DFT results

| Crystal | Symmetry | Case | Method | Volume [Å³ per atom] | expt. |
|---|---|---|---|---|---|
| Co2AgPd | P-6m2 | 3 + 3 superlattice | PBE | 14.0 | - |
| 2H-CuInO2 | P63/mmc | - | MACE-MPA-0 (machine-learned potential) | 14.4 | CuInO2 (R-3m): volume = 13.60 Å³/atom (diffraction) |
| Fe4CoNiPt2 | Pmmm | 2 + 2 superlattice | EAM (force field) | 11.9 | - |
| In2IBr | C2/m | (2+2) SL | PET-OMat-S+D3(BJ) (machine-learned potential) | 33.7 | - |
| C15 ZrFe2 | Fd-3m | - | EAM (force field) | 13.7 | volume = 14.83 Å³/atom (diffraction) |
| Pt3Sn2TeS | R3m | - | PBE | 22.5 | - |
| CoPd | R-3m | (1+1) SL | PET-OMat-S (machine-learned potential) | 13.4 | - |
| fcc Cu | - | - | PBEsol | 11.3 | volume = 11.81 Å³/atom (diffraction) |
| MgZnHgTe3 | Imm2 | - | PBEsol | 31.9 | - |
| body-centered cubic Nb | - | - | r2SCAN+D3(BJ)-ATM | 17.8 | volume = 18.56 Å³/atom (diffraction) |
| ZrSnSe4 | C2/m | - | LDA | 24.2 | - |
| SnPtS4 | C2/m | - | rev-vdW-DF2 | 21.1 | - |
| MgSnO3 | R3m | - | SevenNet-0+D3(BJ) (machine-learned potential) | 11.9 | - |
| CuAu-ordered Ga2AsP | P-4m2 | (1+1) SL | r2SCAN | 21.5 | - |
| SrGaSi | Pmma | (1+1) SL | PBE | 24.2 | - |
| CuPt-ordered InAlP2 | R3m | - | SevenNet-l3i5 (machine-learned potential) | 23.4 | - |
| Cu2AgIn | P4/mmm | - | PBEsol | 15.0 | - |
| ZrTi | P-3m1 | (2+2) SL | EAM (force field) | 20.6 | - |
| Zn2TeS | Cm | - | r2SCAN | 23.9 | - |
| CaMg2Bi2 | P-3m1 | - | r2SCAN | 30.1 | volume = 29.76 Å³/atom (diffraction) |
| MnFePtNi | P4mm | - | SevenNet-l3i5 (machine-learned potential) | 12.3 | - |
| TiGaAl2Sb2As2 | P-4m2 | 2 + 2 superlattice | rVV10 | 27.4 | - |
| In3NPAs | P3m1 | - | PET-OMat-S (machine-learned potential) | 23.8 | - |
| Ti4Al2CN | P-3m1 | (1+1) SL | LDA | 12.9 | - |